r2SCAN meta-GGA run on TlPbI3 (thallium lead iodide) (Cmcm, No. 63) finished: volume = 42.3 Å³/atom; vs lab value: volume 40.81 Å³/atom (diffraction)
DFT (PBE) run on filled skutterudite CeFe4P12 (Im-3, No. 204) finished: volume = 13.9 Å³/atom
HSE06+D3 run on FeSiO3 (ferrous metasilicate) (Pbca, No. 61) (remark: D3 may have made this false) finished: volume = 10.8 Å³/atom; vs lab value: volume 10.94 Å³/atom (297 K, diffraction)
DFT (PBEsol) run on sulvanite Cu3NbS4 (P-43m) finished: volume = 20.0 Å³/atom; vs lab value: volume 20.80 Å³/atom (294 K, diffraction)
revPBE+D3 run on TmAu2 (I4/mmm, No. 139) finished: volume = 19.5 Å³/atom; vs lab value: volume 19.69 Å³/atom (diffraction)
PBE+D3 run on α-sodium trioxovanadate(V) finished: volume = 13.9 Å³/atom; vs lab value: NaVO3 (Cc): volume 13.74 Å³/atom (diffraction)
DFT (PBE) run on CuCrO2 (R-3m) finished: volume = 11.0 Å³/atom; vs lab value: volume 10.91 Å³/atom (diffraction)
r2SCAN0 run on ZrGeTe4 (Cmc21, No. 36) finished: volume = 31.2 Å³/atom; vs lab value: volume 29.04 Å³/atom (150 K, diffraction)